Simulation summary

Q: What does MACE-MPA-0 (machine-learned potential) give for Fe1 Ni6 Pt1 in P4/mmm, tetragonal?
A: The bulk modulus B is 212 GPa.

Task: estimate the DFT-PBEsol result for Cr1 N2 Zr1 in P-3m1, trigonal (remark: not the ground state).
Answer: bulk modulus B 239 GPa

In the lab, GaAs (cubic, F-43m) shows a bulk modulus of 75 GPa.
Task: estimate the GFN1-xTB (tight binding) result for wurtzite GaAs in P63mc.
Answer: bulk modulus B 53 GPa

Experiment gives Cu (Fm-3m) a bulk modulus of 140 GPa (293 K, soft).
Q: What does CHGNet 0.3.0 (machine-learned potential) give for Cu?
A: The bulk modulus B is 171 GPa.

As measured, MgO (periclase, Fm-3m) has a bulk modulus of 163 GPa.
Task: estimate the DFT-PBE result for SOD-MgO.
Answer: bulk modulus B 95 GPa

Task: estimate the DFT (LDA) result for antiperovskite ZnCNi3.
Answer: bulk modulus B 245 GPa

In experiments on O4 Sr1 W1 (I41/a), the bulk modulus is 64 GPa.
Q: What does DFT-r2SCAN give for O4 Sr1 W1 in I41/amd, tetragonal?
A: The bulk modulus B is 68 GPa.

As measured, SnS (Pnma) has a bulk modulus of 38.68 GPa (polycrystal, 97% dense, ultrasonic speeds).
Task: estimate the SCAN result for rock-salt SnS in Fm-3m, cubic.
Answer: bulk modulus B 59 GPa

Q: What does PET-OMat-S (machine-learned potential) give for Ge2 Si2 Ta1 W1 in C2, monoclinic?
A: The bulk modulus B is 174 GPa.

Task: estimate the MACE-MPA-0 (machine-learned potential) result for Hf3AlC2 MAX phase in P63/mmc.
Answer: bulk modulus B 176 GPa

Q: What does MACE-MPA-0 (machine-learned potential) give for TaNb3S8 in Cmmm?
A: The bulk modulus B is 96 GPa.

Task: estimate the PBEsol+D3 result for As2 Be2 Mg1 in P-3m1, trigonal (using the MgBe2P2 cell parameters) (remark: doubtful).
Answer: bulk modulus B 129 GPa

Q: What does DFT-PBE give for Ba1 C1 Cl1 N1 Te1 in P21/m, monoclinic?
A: The bulk modulus B is 16 GPa.

Q: What does MACE-MPA-0 (machine-learned potential) give for ZnSnO3 in Cm?
A: The bulk modulus B is 98 GPa.

Task: estimate the SevenNet-0 (machine-learned potential) result for Ru2Co3Ni5 in P-6m2.
Answer: bulk modulus B 224 GPa

In experiments on Re (phase not stated), the bulk modulus is 372 GPa (measurement temperature between 1 and 300 K).
Task: estimate the DFT-PBEsol result for Re in Fm-3m, cubic.
Answer: bulk modulus B 392 GPa

Q: What does MEAM (force field) give for Co3 Mn1 in Pmmm, orthorhombic?
A: The bulk modulus B is 187 GPa.

Task: estimate the DFT-PBE result for cubic RbPbI3.
Answer: bulk modulus B 15 GPa

When CrTe (P63/mmc) is measured, the bulk modulus is 45.2 GPa.
Task: estimate the PET-OMat-S (machine-learned potential) result for NaCl-type CrTe.
Answer: bulk modulus B 60 GPa

Task: estimate the DFT-PBEsol result for NbMo3 in Cmmm.
Answer: bulk modulus B 256 GPa

Task: estimate the MACE-MPA-0 (machine-learned potential) result for Heusler Ni2MgIn in Fm-3m.
Answer: bulk modulus B 106 GPa

Q: What does PET-OMAD-S (machine-learned potential) give for IrAl3 in P-6m2?
A: The bulk modulus B is 114 GPa.

Q: What does PBE+D3(BJ) give for Br1 Cl1 In2 O2 in Pmm2, orthorhombic?
A: The bulk modulus B is 33 GPa.

Q: What does SevenNet-l3i5+D3(BJ) (machine-learned potential) give for HfPtS4 in P2/m?
A: The bulk modulus B is 55 GPa.